HSE06 gives Zn2Cu2Pb3P4 (P-3m1) (remark: doubtful: it includes the strain energy of another functional's geometry) a ΔE_f of -0.09 eV/atom.
r2SCAN gives NbTaZnSr3O9 (P3m1) a volume of 13.0 A^3/atom.
r2SCAN gives ZnHgCd3S5 (R3m) a ΔE_f of -0.69 eV/atom.
HSE06 predicts that Zn2NiSc3 (P-3m1) (external pressure of 9 GPa) has a calculated E_gap of 0.00 eV.
PBEsol gives InGa3Al2N6 (R3) (-3% biaxial strain in the (11-20) plane) a volume of 11.2 A^3/atom.
PET-OMAD-S (machine-learned potential) predicts that wurtzite-derived Zn2PN3 (uniaxial strain ∥ [100]: +2.4%, transverse dimensions constant) has a strain-induced change in total energy of 5.815 meV atom⁻¹ and a σ (uniaxial, tension positive) of 7.279 GPa.
MS1 gives PtNi (Pmma) (external pressure of 9 GPa) an average DOS within approximately ±0.2 eV of the Fermi level of 0.643 states/eV per atom, a ⟨v_F⟩ of 3.993 10⁵ m/s, a spin polarisation in the vicinity of the Fermi level of -34.83 % and a max. atomic spin moment m_s of 1.097 μB. As measured, Ni0.5Pt0.5 (alloy, Fm-3m) at ambient pressure has an ordered moment of 0.28 μB (for Ni, magnetic diffuse neutron scattering).
r²SCAN+D3(BJ)-ATM gives Rb2SiSb2 (Ibam) a volume of 38.5 A^3/atom.
TM predicts that Au5Ta (P4/mmm) has a volume of 17.1 A^3/atom.
SCAN predicts that BiInRb2Br6 (R3) has a harmonic mean of the directional hole effective masses of 0.218 mₑ.
AM05 gives AgYTe2 (P-3m1) a C33 of 94.32 GPa, a C44 of 21.91 GPa, a Hill-averaged Poisson ratio of 0.323, a polycrystalline longitudinal sound velocity of 3.567 km/s, a polycrystalline transverse sound velocity of 1.824 km/s and a Debye temperature from elastic constants of 201.7 K.
rVV10 predicts that TiRe3S4Se4 (P3m1) has a compression modulus of 40 GPa.
GFN1-xTB (tight binding) gives Si2CGe (Cmm2) a calculated E_gap of 0.00 eV.
r2SCAN predicts that VPt (Pm-3m) has an average DOS within approximately ±0.2 eV of the Fermi level of 1.246 states/eV per atom, a ⟨v_F⟩ of 3.158 10⁵ m/s, a spin polarisation in the vicinity of the Fermi level of 48.28 % and a max. atomic spin moment m_s of 2.133 μB.
r2SCAN gives MnTe (I4/m) (lattice fixed to that of NiTe) a C44 of 47.06 GPa and a max. atomic spin moment m_s of 3.640 μB. In experiments on unstrained MnTe (P63/mmc), the ordered moment is 4.35 μB (single crystal, for Mn, single-crystal neutron diffraction at 90 K).
PET-MAD-S 1.6 (machine-learned potential) gives Ni2In-type BaF2 (external pressure of 4 GPa) a volume of 15.8 A^3/atom. In the lab, BaF2 (Fm-3m) at ambient pressure shows a volume of 19.86 Å³/atom (diffraction).
r²SCAN+D3(BJ) predicts that C12H12N2Te2 (P-1) (at 3 GPa) (remark: doubtful: the cell isn't fully relaxed) has a volume of 9.7 A^3/atom. When C12H12N2Te2 (P-1) at ambient pressure is measured, the volume is 11.63 Å³/atom (93 K, diffraction).
r2SCAN predicts that LiNaB2C2 (P-6m2) (+1% [0001] uniaxial strain) has an average transverse strain of 0.001 %.
r2SCAN predicts that Ba7As3N2 (I4/mmm) has a ΔE_f of -1.04 eV/atom.
r²SCAN+D4 gives XeCl2 (I4/mmm) a low-frequency dielectric constant of 2.6.
MS-B86bl predicts that L12 SnNi3 (uniaxial strain ∥ [001]: +2.4%, transverse dimensions constant) has a ⟨v_F⟩ of 1.455 10⁵ m/s, a strain-induced change in total energy of 5.372 meV atom⁻¹ and a σ (uniaxial, tension positive) of 6.182 GPa.
PBEsol predicts that AlPt2 (I4/mmm) has a calculated E_gap of 0.00 eV.
HSE06 predicts that Cu2HgSnS3Se (Cm) (remark: doubtful: it includes the strain energy of another functional's geometry) has a ΔE_f of -0.39 eV/atom.
PET-OMat-S (machine-learned potential) gives SnCs2IClBr2 (Pm) a minimum optical phonon frequency ω_min at the Γ point (imaginary modes negative) of -79.93 cm⁻¹.
PBEsol predicts that NaH (P63/mmc) has a minimum optical phonon frequency ω_min at the Γ point (imaginary modes negative) of 144.4 cm⁻¹.
PBEsol gives MoW3O12 (I4mm) (-2% biaxial strain parallel to (110)) (remark: doubtful) an electron band mass of 0.22 mₑ.
Stillinger-Weber (force field) predicts that Cd5SeTe4 (I-4m2) has a compression modulus of 45 GPa.
r²SCAN+D3(BJ) gives MgSn3O4 (I4mm) (on the lattice of CdSn3O4) an electron band mass of 0.32 mₑ.
MACE-MPA-0 (machine-learned potential) gives CsGeSb (P63mc) a compression modulus of 33 GPa.
LDA gives Ni5Co4Cu3 (Pmm2) an average DOS within approximately ±0.4 eV of the Fermi level of 1.380 states/eV per atom, a spin polarisation in the vicinity of the Fermi level of -57.66 % and a max. atomic spin moment m_s of 1.636 μB.
r2SCAN gives Te (P3121) (+1.2% uniaxial strain along [0001]) a volume of 36.0 A^3/atom. Experimentally, unstrained Te (P3121) has a volume of 33.99 Å³/atom (diffraction).
r²SCAN+rVV10 predicts that TiZrPtSe6 (Cm) (remark: doubtful) has an electron band mass of 0.71 mₑ.